Simulation summary

r2SCAN meta-GGA gives SnZn2Se4 (I-42m) a refractive indices for light polarised (across c) of 2.657 and a refractive indices for light polarised (along c) of 2.697. r2SCAN meta-GGA gives wadeite-type SnRb2Si3O9 a rms displacement at 298 K (O, c) of 0.106 Å and a rms displacement at 298 K (O, perpendicular to c) of 0.096 Å. r²SCAN with spin–orbit coupling gives p-type conduction in SbS2 (C2/m) a Seebeck coefficient at 900 K (doping 1e+18 per cm³) of 686 μV/K, a Seebeck coefficient at 900 K (doping 1e+19 per cm³) of 493 μV/K, a Seebeck coefficient at 900 K (doping 1e+20 per cm³) of 300 μV/K and a Seebeck coefficient at 900 K (doping 1e+21 per cm³) of 134 μV/K. r²SCAN with spin–orbit coupling predicts that holes in Zn2(BO3)(OH) (P21) has a Seebeck coefficient at 300 K (doping 1e+18 per cm³) of 738 μV/K, a Seebeck coefficient at 300 K (doping 1e+19 per cm³) of 539 μV/K, a Seebeck coefficient at 300 K (doping 1e+20 per cm³) of 341 μV/K and a Seebeck coefficient at 300 K (doping 1e+21 per cm³) of 146 μV/K. r²SCAN with spin–orbit coupling predicts that SnBeAg2Se4 (I-42m) (remark: The undoped crystal's own electrons and holes change the coefficient by 10 μV/K or more up to 10¹⁸ per cm³ at 300 K, up to 10¹⁹ at 600 K and up to 10²⁰ at 900 K, and the second set's often at heavier doping and lower temperature too. Those values, of which some even have their sign reversed, hang on the gap, and on giving electrons and holes the same relaxation time. r2SCAN usually makes a gap too narrow. HSE06 gives these bands a gap of 0.64 eV) has a undoped carriers of each sign (300 K) of 2e+17 per cm³, a undoped carriers of each sign (600 K) of 3.5e+18 per cm³ and a undoped carriers of each sign (900 K) of 1.6e+19 per cm³. r2SCAN meta-GGA predicts that CrB-type PtNd has an electron phonon coupling lambda of 0.35, a three lowest branches share of lambda of 40 %, a superconducting temperature without 4f moments of 0.00 K, a superconducting temperature anisotropic without 4f moments of 0.00 K, a Sommerfeld coefficient with phonon enhancement of 4.0 mJ/(K² mol of formula units) and a states of both spins at Fermi level of 0.62 per eV per atom. r2SCAN meta-GGA gives Sn2HfBa3O9 (P-3m1) (at 300 K) a frequency below which heat is carried (50%) of 68 cm-1 and a frequency below which heat is carried (90%) of 259 cm-1. HSE06 with spin–orbit coupling predicts that Ge2TeS (P21/m) has a undoped Seebeck coefficient with scattering by density of states (600 K) of 251 μV/K and a undoped Seebeck coefficient with scattering by density of states (900 K) of 116 μV/K. r²SCAN with spin–orbit coupling predicts that conduction electrons in rubidium hexacyanocobaltate(III) (P21/c) (remark: The electrons are so heavy that they may hop rather than move in bands, which the calculation assumes) has a Seebeck coefficient at 900 K (doping 1e+18 per cm³) of -804 μV/K, a Seebeck coefficient at 900 K (doping 1e+19 per cm³) of -606 μV/K, a Seebeck coefficient at 900 K (doping 1e+20 per cm³) of -407 μV/K and a Seebeck coefficient at 900 K (doping 1e+21 per cm³) of -203 μV/K. PBEsol with spin–orbit coupling gives SnAuNb2 (I4/mmm) a resistivity at 300 K (a) of 12 μΩ cm and a resistivity at 300 K (c) of 26 μΩ cm. HSE06 hybrid DFT gives alpha-eucryptite (LiAlSiO4) (R3) an electronic permittivity of 2.44, a refractive index of 1.56, a birefringence of 0.013, a reflectance below the gap of 0.048 and an electronic polarisability of 6.07 Å³ per formula unit. When it is measured, the refractive index is 1.572 (for visible light polarised in the basal plane). When LiAlSiO4 (eucryptite) is measured, the size of the birefringence is 0.014 (at 589 nm). PBEsol with spin–orbit coupling predicts that CuIr2La2 (Immm) has a superconducting gap of 0.24 meV, a gap spread of 58 %, a London penetration depth of 66 nm, a coherence length of 230 nm, a Sommerfeld coefficient with phonon enhancement of 12 mJ/(K² mol of formula units) and a states of both spins at Fermi level of 0.62 per eV per atom.